First-principles data

Formula & Symmetry & System & Functional & Remark & top zone-centre optical mode [cm-1] & measured \\
\hline
Al$_3$TlP$_4$ & #156 & - & DFT (PBEsol) & without LO-TO splitting & 447 & - \\
SrO$_2$ (strontium dioxide) & #63 & +2% (001) biaxial strain, out-of-plane dimension fixed & DFT (r2SCAN) & without LO-TO splitting & 870 & unstrained SrO2 (I4/mmm): highest zone-centre phonon 865 cm⁻¹ (powder, Raman) \\
Hf3Sn & Pm-3n & on the lattice of Nb3Sn & DFT (r2SCAN) & without LO-TO splitting & 228 & - \\
tetragonal iron hemiboride & #140 & - & SevenNet-l3i5 (machine-learned potential) & without LO-TO splitting & 503 & - \\
GaFe$_6$Ge & #123 & - & DFT (PBEsol) & without LO-TO splitting & 296 & - \\
beta-HfBaP$_2$O$_8$ & - & (0001) biaxial strain, ε = +0.75% & DFT (r2SCAN) & without LO-TO splitting & 1205 & - \\
La2NiZn & Amm2 & - & hybrid DFT (HSE06) & without LO-TO splitting & 180 & - \\
ordered CdS$_{0.25}$Se$_{0.5}$Te$_{0.25}$ & #160 & (10-10) biaxial strain, ε = +2% & Stillinger-Weber (force field) & without LO-TO splitting & 346 & - \\
ordered Sn$_{0.375}$Ge$_{0.625}$ & #8 & +3% (001) biaxial strain, out-of-plane dimension fixed & MACE-MPA-0 (machine-learned potential) & without LO-TO splitting & 207 & - \\
rock-salt NaCl & Fm-3m & - & DFT (PBEsol) & without LO-TO splitting & 167 & NaCl (Fm-3m): highest zone-centre phonon 164 cm⁻¹ (film, far-infrared transmission) \\
Pb$_2$CaBr$_6$ & #166 & - & rVV10 & without LO-TO splitting & 214 & - \\
Cu$_4$NbLi & #216 & - & hybrid DFT (HSE06) & without LO-TO splitting & 363 & - \\